Computed values

BaTiO3 (Amm2) | PBEsol | atomic volume: 12.7 Å³/atom; vs observed: volume = 12.87 Å³/atom (diffraction)
BaBi2O2S3Sr (Cm) | LDA | atomic volume: 22.6 Å³/atom
Y2O3 (P63/mmc) | r2SCAN | atomic volume: 15.2 Å³/atom; vs observed: Y2O3 (Ia-3): volume = 14.91 Å³/atom (diffraction)
GeSe4Sr2 (P2_1/m) | AM05 | atomic volume: 28.7 Å³/atom; vs observed: GeSe4Sr2 (Ama2): volume = 28.70 Å³/atom (diffraction)
Co2NbSi2 (Fmmm) | BLYP | atomic volume: 13.4 Å³/atom
B2 PdCu (Pm-3m) | SCAN | atomic volume: 13.0 Å³/atom; vs observed: volume = 13.34 Å³/atom (diffraction)
CGe3Si3Zr (Pmm2) | HSE06 | atomic volume: 19.6 Å³/atom
ordered Ga0.5Al1.5NP (P3m1) | MACE-MPA-0 (machine-learned potential) | atomic volume: 15.6 Å³/atom
MoNb3W2 (P2/m) | r2SCAN | atomic volume: 16.8 Å³/atom
BrCa4ISTe (P2/m) | r2SCAN | atomic volume: 29.0 Å³/atom
geikielite (MgO3Ti) (R-3), uniaxially strained by -3% along [0001] | PET-MAD-S 1.6 (machine-learned potential) | atomic volume: 10.0 Å³/atom; vs observed: unstrained MgO3Ti (R-3): volume = 10.26 Å³/atom (diffraction)
AlI6In2Rb (R3) | MACE-MPA-0 (machine-learned potential) | atomic volume: 46.8 Å³/atom
BaCuSn3 (I4mm), (100) biaxial strain, ε = -1% | MACE-MPA-0 (machine-learned potential) | atomic volume: 27.3 Å³/atom
Zn2SiGeSe6 (R3) | LDA | atomic volume: 21.1 Å³/atom
O4ScTa (C2/m) | PBEsol | atomic volume: 13.6 Å³/atom
BaBi2Te4 (R-3m) | vdW-DF3-opt1 | atomic volume: 36.3 Å³/atom
AgI2Tl (I4/mcm), under 1 GPa | optPBE-vdW | atomic volume: 33.9 Å³/atom; vs observed: AgI2Tl (I4/mcm) at ambient pressure: volume = 33.30 Å³/atom (diffraction)
BeMgSi2P4 (I-4) | HSE06 | atomic volume: 18.6 Å³/atom
MnAu2 (I4/mmm) | r2SCAN | atomic volume: 16.7 Å³/atom
AlFeGa (Fdd2) | r2SCAN | atomic volume: 12.6 Å³/atom
Sn2Se3S (C2) | PET-OMat-S+D3(BJ) (machine-learned potential) (remark: doubtful: it relaxed to a cell whose proportions differ from the given one's by over 8%) | atomic volume: 28.8 Å³/atom
diamond (C), (110) biaxial strain, ε = -2.4% | r2SCAN | atomic volume: 5.4 Å³/atom; vs observed: unstrained C (Fd-3m): volume = 5.67 Å³/atom (323 K, diffraction)
ClF3Pt2Te2 (P1) | rVV10 | atomic volume: 20.7 Å³/atom
Be3CdSe7Zn3 (R3m) | r2SCAN | atomic volume: 21.1 Å³/atom
AlNb2Sb3 (P-4m2) | r2SCAN | atomic volume: 20.5 Å³/atom
chalcopyrite P2SnZn, uniaxially strained by +0.8% along [001] | PBEsol | atomic volume: 22.3 Å³/atom
Ga5Rh4Ru (P4/mmm) | PBEsol | atomic volume: 13.4 Å³/atom
Cd5HgSe6 (P3m1) | LDA | atomic volume: 27.6 Å³/atom
HfNTi2 (Cmmm) | PET-OMAD-S (machine-learned potential) | atomic volume: 14.4 Å³/atom
ordered In0.75Ga0.25P0.75As0.25 (Amm2) | HISS+SOC | atomic volume: 24.5 Å³/atom
ordered Sc0.5Ga0.25Al0.25N (C2/m), under 8 GPa | r2SCAN+rVV10 | atomic volume: 9.8 Å³/atom
Au3Pt (P-6m2) | optB88-vdW | atomic volume: 17.4 Å³/atom